DFT results

ordered Ga$_{0.5}$Al$_{0.5}$As (space group No. 8) by DFT (PBE) -> density 4.303 g/cm³, mean distance to the nearest neighbour 2.486 Å, lattice constant a 13.49 Å, lattice constant b 4.070 Å, lattice constant c 7.041 Å, β of the conventional cell 100.1 °
In$_{2}$Ga$_{3}$BAl$_{2}$P$_{8}$ (space group No. 6) by r2SCAN meta-GGA -> density 3.823 g/cm³, mean distance to the nearest neighbour 2.297 Å, lattice constant a 7.699 Å, lattice constant b 3.845 Å, lattice constant c 11.67 Å, β of the conventional cell 109.2 °
LaCu$_{3}$Ni$_{2}$ (space group No. 65) by DFT (PBEsol) -> density 8.512 g/cm³, mean distance to the nearest neighbour 2.519 Å, lattice constant a 5.074 Å, lattice constant b 8.714 Å, lattice constant c 3.944 Å, mean distance from Ni to its 6 nearest neighbours 2.470 Å
In$_{4}$GaAlP$_{6}$ (space group No. 8) by DFT (PBE) -> density 4.199 g/cm³, mean distance to the nearest neighbour 2.489 Å, lattice constant a 17.93 Å, lattice constant b 4.100 Å, lattice constant c 8.199 Å, β of the conventional cell 103.2 °
ZrVS$_{4}$ (space group No. 7) by DFT (PBEsol) -> density 4.276 g/cm³, mean distance to the nearest neighbour 2.397 Å, lattice constant a 5.857 Å, lattice constant b 6.145 Å, lattice constant c 5.838 Å, β of the conventional cell 91.67 °
Na$_{3}$In$_{2}$CoO$_{6}$ (space group No. 12) by DFT (PBEsol) -> density 5.484 g/cm³, mean distance to the nearest neighbour 2.096 Å, lattice constant a 5.433 Å, lattice constant b 9.404 Å, lattice constant c 5.672 Å, β of the conventional cell 108.6 °
Ni8Al4BiSb3 (space group Cm) by DFT-LDA -> density 8.421 g/cm³, mean distance to the nearest neighbour 2.443 Å, lattice constant a 10.37 Å, lattice constant b 7.693 Å, lattice constant c 7.690 Å, β of the conventional cell 132.2 °
HfSnSi$_{2}$O$_{8}$ (space group No. 42) by r2SCAN meta-GGA -> density 2.884 g/cm³, mean distance to the nearest neighbour 1.710 Å, lattice constant a 5.543 Å, lattice constant b 13.36 Å, lattice constant c 14.97 Å, mean distance from Hf to its 4 nearest neighbours 1.915 Å
MoO8Sr3Ti (space group R3m) by DFT (PBEsol) -> density 4.627 g/cm³, mean distance to the nearest neighbour 1.928 Å, lattice constant a 5.746 Å, lattice constant c 20.13 Å, mean distance from Sr to its 4 nearest neighbours 2.515 Å
Al$_{2}$InGa$_{3}$As$_{6}$ (space group No. 8) by r2SCAN meta-GGA -> density 4.833 g/cm³, mean distance to the nearest neighbour 2.464 Å, lattice constant a 21.11 Å, lattice constant b 4.062 Å, lattice constant c 7.030 Å, β of the conventional cell 109.4 °
ZrScAg$_{3}$Hg$_{3}$ (space group No. 6) by r2SCAN meta-GGA -> density 11.08 g/cm³, mean distance to the nearest neighbour 2.913 Å, lattice constant a 6.077 Å, lattice constant b 4.702 Å, lattice constant c 6.108 Å, β of the conventional cell 114.3 °
ordered VTa$_{0.5}$Nb$_{0.5}$O$_{4}$ (space group No. 71) by DFT (PBE) -> density 6.214 g/cm³, mean distance to the nearest neighbour 2.001 Å, lattice constant a 6.040 Å, lattice constant b 6.620 Å, lattice constant c 6.734 Å, mean distance from Nb to its 6 nearest neighbours 2.012 Å
Y3HoN4 (space group Pm-3m) by DFT (PBEsol) -> density 7.129 g/cm³, mean distance to the nearest neighbour 2.421 Å, lattice constant a 4.843 Å, mean distance from Ho to its 6 nearest neighbours 2.421 Å, mean distance from Y to its 6 nearest neighbours 2.421 Å
PdTe2 (space group Pa-3) by DFT (PBEsol) -> density 8.456 g/cm³, mean distance to the nearest neighbour 2.714 Å, lattice constant a 6.574 Å, mean distance from Te to its 4 nearest neighbours 2.782 Å [measured: PdTe2 (CdI2 type, P-3m1): density = 8.29 g/cm³ (polycrystal)]
V$_{2}$CrTa$_{3}$C$_{6}$ (space group No. 174) by DFT (PBE) -> density 9.684 g/cm³, mean distance to the nearest neighbour 2.041 Å, lattice constant a 5.130 Å, lattice constant c 5.785 Å, mean distance from V to its 3 nearest neighbours 2.081 Å, mean distance from Cr to its 3 nearest neighbours 1.907 Å
vacancy-ordered double perovskite rubidium hexachlorostannate (space group No. 225) by DFT (PBEsol) -> density 3.249 g/cm³, mean distance to the nearest neighbour 2.695 Å, lattice constant a 10.09 Å, mean distance from Rb to its 12 nearest neighbours 3.568 Å [measured: a = 10.02 Å (single crystal, 105 K, single-crystal X-ray diffraction)]